crystal	space group	system	functional	remark	result	observed
monoclinic RuAs4	#14	-	r2SCAN+rVV10	-	E_f -0.22 eV atom⁻¹	-
LuAgMg2S4	Cmmm	-	r2SCAN	-	theoretical minimum direct energy gap 2.62 eV	-
orthorhombic Ir6MnLi	#47	-	r2SCAN	-	net magnetic moment μ 0.00 μ_B/atom	-
(105)-oriented tetragonal Ga2Cu2Ba surface	#139	-	r2SCAN	-	E_vac − EF 2.94 eV	-
tetragonal Y4Se3S	#123	spin-orbit: if heavy	r2SCAN with the coupling to phonons	-	linear specific heat coefficient γel (r2SCAN, incl. any SOC correction) 17.60 mJ/(mol K²)	-
(010)-oriented orthorhombic Ga5Ta10GeC2 surface	#51	-	r2SCAN	-	surface energy σ 2.39 J m⁻²	-
tetragonal CuCsO	#139	temperature: 300	Boltzmann equation in PET-MAD, on a structure that the potential relaxed and DFT didn't	-	wave-like tunneling fraction of κL at room temperature from the Boltzmann transport equation with a machine learning potential 11.00 %; fraction of the scattering of heat-carrying phonons arising from four-phonon (4ph) processes at room temperature in a Boltzmann transport calculation with a machine learning interatomic potential (MLIP) 9.0 %; thermal-conductivity-weighted median phonon mean free path at room temperature from the BTE with a machine-learning interatomic potential 15.3 nm; MLIP lattice thermal conductivity in the a direction at room temperature from the phonon BTE 1.17 W/m·K; κL along b at room temperature (BTE, MLIP) 1.17 W/m·K; lattice thermal conductivity along [001] at room temperature obtained by solving the BTE with MLIP force constants 1.45 W/m·K	-
tetragonal TlKF2	#129	-	HSE06 with spin-orbit coupling where it matters, at 300 K	-	hole density-of-states effective mass (HSE06) 3.94 mₑ	-
hexagonal CeBa2O4	#189	-	r2SCAN	-	E_f -3.23 eV atom⁻¹	-
tetragonal cadmium tin arsenide	#122	temperature: 300, grain: 50	Boltzmann equation in PET-MAD, on a structure that the potential relaxed and DFT didn't	-	wave-like tunneling fraction of κL at room temperature from the Boltzmann transport equation with a machine learning potential 1.28 %; fraction of the scattering of heat-carrying phonons arising from four-phonon (4ph) processes at room temperature in a Boltzmann transport calculation with a machine learning interatomic potential (MLIP) 15.3 %; thermal-conductivity-weighted median phonon mean free path at room temperature from the BTE with a machine-learning interatomic potential 292.7 nm; MLIP lattice thermal conductivity in the a direction at room temperature from the phonon BTE 10.20 W/m·K; κL along b at room temperature (BTE, MLIP) 10.20 W/m·K; lattice thermal conductivity along [001] at room temperature obtained by solving the BTE with MLIP force constants 10.49 W/m·K	thermal conductivity 4 W/(m K) (chalcopyrite, 300 K), thermal conductivity 4 W/(m K) (298 K)
orthorhombic AgBaP3	#19	-	r2SCAN	-	density 4.79 g cm⁻³; decomposition energy (negative if stable) 77 meV per atom; cohesive energy Ec 3.61 eV atom⁻¹	-
hexagonal Nb3BiS6	#182	temperature: 300	Boltzmann equation in r2SCAN	without scattering by electrons	direction-averaged lattice contribution to the thermal conductivity at room temperature from Boltzmann transport theory at the r2SCAN level 7.01 W/m·K; minimum over directions of the r2SCAN lattice thermal conductivity (LTC) at room temperature 3.51 W/m·K; lattice thermal conductivity anisotropy κ_max/κ_min at room temperature (r2SCAN) 2.5	-
rhombohedral MnCrV2Si	#160	-	r2SCAN	-	net magnetic moment μ 0.00 μ_B/atom	-
hexagonal Bi5Hf3Cs	#191	spin-orbit: if heavy	Ziman's formula (on r2SCAN's electron-phonon coupling, with PBEsol's spin-orbit correction)	-	temperature coefficient of the phonon-limited resistivity at room temperature (r2SCAN, with any spin-orbit correction) 0.341 % per K	-
Zr2B2N	P-6m2	-	r2SCAN	-	net magnetic moment μ 0.00 μ_B/atom	-
O3-sodium cobalt oxide	#166	temperature: 300	r2SCAN+U	-	largest principal value of the r2SCAN+U BTE lattice thermal conductivity tensor at room temperature 53.13 W/m·K; κl,avg (300 K, isotopically pure, BTE, r²SCAN+U) 40.82 W/m·K; Γ_4ph/Γ_total of heat-carrying phonons at room temperature (r2SCAN+U, BTE) 9.0 %; Λ50 (r2SCAN+U phonon BTE, 300 K) 50.4 nm; BTE-calculated LTC along the a axis at room temperature using r2SCAN+U 53.13 W/m·K; lattice thermal conductivity along the b axis at room temperature (BTE, r2SCAN+U) 53.13 W/m·K	thermal conductivity 37 W/(m K) (in the basal plane, 300 K)